Simulation summary

Formula & Symmetry & System & Theory & Remark & Calculated VBM–CBM gap [eV] & measured \\
\hline
VSiC₂ & R3m & - & PBE & - & 0.0 & - \\
B₄N₃P & P3m1 & (11-20) facet, 6.7 Å thick & PBEsol & - & 0.9 & - \\
Cd₃SeS₂ & Imm2 & - & HSE06@PBE & - & 1.7 & - \\
ordered Cd₀.₅Zn₀.₅O & Pmc2₁ & (010) facet, 12.0 Å thick & PBEsol & - & 0.4 & - \\
RuCoNiSi₆ & Imm2 & (100) facet, 7.6 Å thick & LDA & - & 0.0 & - \\
2H-CdI2 & P-3m1 & sheet, 4 layers & HSEsol & - & 3.2 & CdI2 (P-3m1): band gap 3.48 eV (an indirect gap, at 77 K, by optical absorption, on a single crystal) \\
Ti₃Pb & P6₃/mmc & (0001) facet, 4.7 Å thick & PBE & - & 0.0 & - \\
CoAgAs4 & R-3m & (11-20) surface, 4.2 Å film & PBE & - & 0.0 & - \\
ordered In₀.₅Ga₀.₅S & P6₃mc & free-standing 2D crystal, 2 layers thick & PBE+D3 & - & 1.5 & - \\
tetragonal YOCl & P4/nmm & - & PBEsol & - & 5.0 & - \\
ordered Zr₀.₅Ti₀.₅O₂ & I4₁/a & - & PBE0 & - & 5.6 & Zr0.5Ti0.5O2 (alloy, Pbcn): band gap 3.65 eV (diffuse reflectance at room temperature) \\
ordered Hf₀.₅Ti₀.₅O₂ & P-42₁m & - & PBE & - & 2.4 & Hf0.5Ti0.5O2 (orthorhombic, Pbcn): optical gap 3.42 eV (film, annealed, indirect allowed transition, XPS Hf:Ti 0.38:0.62, optical absorption) \\
KPtS₆I & P312 & - & LDA & - & 0.0 & - \\
4H-SiC & P63mc & (10-10) surface, 10.7 Å film, hydrogen-capped & PBEsol & - & 2.5 & bulk SiC (4H, P63mc): band gap 3.23 eV (indirect) \\
Mn2IrGe & F-43m & (110) surface, 6.2 Å film & LDA & doubtful & 0.0 & - \\
hawleyite (CdS) & - & - & HSE06@PBE & - & 1.9 & band gap 2.42 eV (sphalerite, 298 K) \\